Computed values

Within DFT-r2SCAN, orthorhombic Ga2 O4 Zn1 (space group No. 74) is found to have a modulus of elasticity in shear of 87.8 GPa, a Young's modulus E of 231 GPa, a negative ratio of transverse to axial strain of 0.31, a volumetric mass density of 6.22 g/cm3, an inverse volume compressibility of 205 GPa and a universal elastic anisotropy index of 0.57. Measurements on Ga2 O4 Zn1 (Fd-3m) find a Young's modulus of 227 GPa (polycrystal). Measurements on Ga2 O4 Zn1 (Fd-3m) find a density of 6.15 g/cm³. Measurements on Ga2 O4 Zn1 (spinel, Fd-3m) find a bulk modulus of 233 GPa.
Within DFT-r2SCAN, monoclinic Co1 Mn5 (space group No. 12) is found to have a modulus of elasticity in shear of 71.1 GPa, a Young's modulus E of 171 GPa, a negative ratio of transverse to axial strain of 0.20, a volumetric mass density of 6.76 g/cm3, an inverse volume compressibility of 95.5 GPa and a universal elastic anisotropy index of 1.3.
Within DFT-r2SCAN, orthorhombic Ag2 Ca1 In1 Zn1 (space group No. 44) is found to have a modulus of elasticity in shear of 15.9 GPa, a Young's modulus E of 43.5 GPa, a negative ratio of transverse to axial strain of 0.37, a volumetric mass density of 6.65 g/cm3, an inverse volume compressibility of 50.6 GPa and a universal elastic anisotropy index of 2.5.
Within DFT-r2SCAN, orthorhombic Pt1 Si3 Sr2 (space group No. 69) is found to have a modulus of elasticity in shear of 49.4 GPa, a Young's modulus E of 121 GPa, a negative ratio of transverse to axial strain of 0.23, a volumetric mass density of 5.45 g/cm3, an inverse volume compressibility of 70.9 GPa and a universal elastic anisotropy index of 0.52.
Within DFT-r2SCAN, tetragonal In1 Ni6 Si1 (space group No. 123) is found to have a modulus of elasticity in shear of 83.2 GPa, a Young's modulus E of 219 GPa, a negative ratio of transverse to axial strain of 0.32, a volumetric mass density of 8.92 g/cm3, an inverse volume compressibility of 199 GPa and a universal elastic anisotropy index of 0.90.
Within DFT-r2SCAN, tetragonal Br1 C2 Cs1 N2 Ni1 (space group No. 139) is found to have a modulus of elasticity in shear of 15.0 GPa, a Young's modulus E of 39.2 GPa, a negative ratio of transverse to axial strain of 0.31, a volumetric mass density of 3.67 g/cm3, an inverse volume compressibility of 24.5 GPa and a universal elastic anisotropy index of 6.4.
Within DFT-r2SCAN, orthorhombic In1 La3 Zn1 (space group No. 63) is found to have a modulus of elasticity in shear of 19.7 GPa, a Young's modulus E of 50.5 GPa, a negative ratio of transverse to axial strain of 0.28, a volumetric mass density of 6.40 g/cm3, an inverse volume compressibility of 38.4 GPa and a universal elastic anisotropy index of 1.6.
cubic Ag1 Ba2 O6 Ta1 (space group No. 225) was studied in DFT-r2SCAN, where its modulus of elasticity in shear equals 72.0 GPa, its Young's modulus E equals 184 GPa, its negative ratio of transverse to axial strain equals 0.28, its volumetric mass density equals 7.70 g/cm3, its inverse volume compressibility equals 138 GPa and its universal elastic anisotropy index equals 0.00.
Within DFT-r2SCAN, tetragonal Li1 Nb1 O3 (space group No. 99) is found to have a modulus of elasticity in shear of 59.3 GPa, a Young's modulus E of 151 GPa, a negative ratio of transverse to axial strain of 0.28, a volumetric mass density of 3.91 g/cm3, an inverse volume compressibility of 104 GPa and a universal elastic anisotropy index of 1.7. In experiments on Li1 Nb1 O3 (R3c), the Young's modulus is 170 GPa and the density is 4.65 g/cm³ (single crystal, 298 K). In experiments on Li1 Nb1 O3 (trigonal, R3c), the shear modulus is 66.2 GPa (single crystal, 293 K, Hill average of single-crystal constants, adiabatic, resonance), the Poisson's ratio is 0.258 (single crystal, 293 K, Hill average of single-crystal constants, adiabatic, resonance) and the bulk modulus is 117.38 GPa (single crystal, 298 K, Hill average of single-crystal constants, adiabatic, ultrasonic pulse).
ScMgAl2 (space group P4/mmm) was studied in DFT-r2SCAN, where its modulus of elasticity in shear equals 65.9 GPa, its Young's modulus E equals 153 GPa, its negative ratio of transverse to axial strain equals 0.16, its volumetric mass density equals 2.75 g/cm3, its inverse volume compressibility equals 75.3 GPa and its universal elastic anisotropy index equals 0.15.
Within DFT-r2SCAN, tetragonal Au3 Ca1 Si1 (space group No. 129) is found to have a modulus of elasticity in shear of 23.3 GPa, a Young's modulus E of 64.7 GPa, a negative ratio of transverse to axial strain of 0.39, a volumetric mass density of 10.7 g/cm3, an inverse volume compressibility of 89.4 GPa and a universal elastic anisotropy index of 1.5.
monoclinic Al1 Cu2 S2 Se1 (space group No. 9) was studied in DFT-r2SCAN, where its modulus of elasticity in shear equals 27.0 GPa, its Young's modulus E equals 73.0 GPa, its negative ratio of transverse to axial strain equals 0.35, its volumetric mass density equals 4.31 g/cm3, its inverse volume compressibility equals 81.6 GPa and its universal elastic anisotropy index equals 1.2.
monoclinic Cu1 Ni4 Pd1 (space group No. 12) was studied in DFT-r2SCAN, where its modulus of elasticity in shear equals 75.8 GPa, its Young's modulus E equals 201 GPa, its negative ratio of transverse to axial strain equals 0.33, its volumetric mass density equals 9.75 g/cm3, its inverse volume compressibility equals 195 GPa and its universal elastic anisotropy index equals 1.0.
cubic K2 O6 Ta1 U1 (space group No. 225) was studied in r²SCAN+U, where its modulus of elasticity in shear equals 90.0 GPa, its Young's modulus E equals 230 GPa, its negative ratio of transverse to axial strain equals 0.28, its volumetric mass density equals 6.88 g/cm3, its inverse volume compressibility equals 173 GPa and its universal elastic anisotropy index equals 0.48.
Within DFT-r2SCAN, tetragonal Al4 Fe3 Ru1 (space group No. 123) is found to have a modulus of elasticity in shear of 91.5 GPa, a Young's modulus E of 228 GPa, a negative ratio of transverse to axial strain of 0.25, a volumetric mass density of 6.15 g/cm3, an inverse volume compressibility of 149 GPa and a universal elastic anisotropy index of 0.77.
Within r²SCAN+rVV10, triclinic C$_{22}$H$_{12}$N$_6$NiS$_4$ (space group No. 2) is found to have a modulus of elasticity in shear of 5.7 GPa, a Young's modulus E of 15.1 GPa, a negative ratio of transverse to axial strain of 0.34, a volumetric mass density of 1.72 g/cm3, an inverse volume compressibility of 13.5 GPa and a universal elastic anisotropy index of 8.5.
Ba2Au3Zn4In (space group P-4m2) was studied in DFT-r2SCAN, where its modulus of elasticity in shear equals 14.7 GPa, its Young's modulus E equals 40.7 GPa, its negative ratio of transverse to axial strain equals 0.39, its volumetric mass density equals 8.89 g/cm3, its inverse volume compressibility equals 59.6 GPa and its universal elastic anisotropy index equals 1.7.
CsSb2F11 (space group P21/c) was studied in DFT-r2SCAN, where its modulus of elasticity in shear equals 5.9 GPa, its Young's modulus E equals 14.9 GPa, its negative ratio of transverse to axial strain equals 0.26, its volumetric mass density equals 4.06 g/cm3, its inverse volume compressibility equals 10.0 GPa and its universal elastic anisotropy index equals 1.1.
hexagonal Cu1 In1 Sc1 (space group No. 189) was studied in DFT-r2SCAN, where its modulus of elasticity in shear equals 51.8 GPa, its Young's modulus E equals 131 GPa, its negative ratio of transverse to axial strain equals 0.27, its volumetric mass density equals 6.71 g/cm3, its inverse volume compressibility equals 93.1 GPa and its universal elastic anisotropy index equals 1.8.
monoclinic Ca4 Pt1 Rh1 (space group No. 15) was studied in DFT-r2SCAN, where its modulus of elasticity in shear equals 18.4 GPa, its Young's modulus E equals 48.0 GPa, its negative ratio of transverse to axial strain equals 0.30, its volumetric mass density equals 4.72 g/cm3, its inverse volume compressibility equals 40.2 GPa and its universal elastic anisotropy index equals 1.2.
orthorhombic O20 Sn7 Ti3 (space group No. 65) was studied in DFT-r2SCAN, where its modulus of elasticity in shear equals 104 GPa, its Young's modulus E equals 268 GPa, its negative ratio of transverse to axial strain equals 0.29, its volumetric mass density equals 6.18 g/cm3, its inverse volume compressibility equals 212 GPa and its universal elastic anisotropy index equals 1.5.
rhombohedral As3 S1 Sc8 Te4 (space group No. 166) was studied in DFT-r2SCAN, where its modulus of elasticity in shear equals 52.1 GPa, its Young's modulus E equals 128 GPa, its negative ratio of transverse to axial strain equals 0.23, its volumetric mass density equals 5.19 g/cm3, its inverse volume compressibility equals 79.0 GPa and its universal elastic anisotropy index equals 0.47.
orthorhombic Ga1 K1 (space group No. 62) was studied in DFT-r2SCAN, where its modulus of elasticity in shear equals 7.8 GPa, its Young's modulus E equals 20.2 GPa, its negative ratio of transverse to axial strain equals 0.30, its volumetric mass density equals 2.52 g/cm3, its inverse volume compressibility equals 15.5 GPa and its universal elastic anisotropy index equals 8.0.
Within DFT-r2SCAN, YAgS2 (space group P-421m) is found to have a modulus of elasticity in shear of 32.6 GPa, a Young's modulus E of 84.8 GPa, a negative ratio of transverse to axial strain of 0.30, a volumetric mass density of 4.94 g/cm3, an inverse volume compressibility of 70.6 GPa and a universal elastic anisotropy index of 0.22.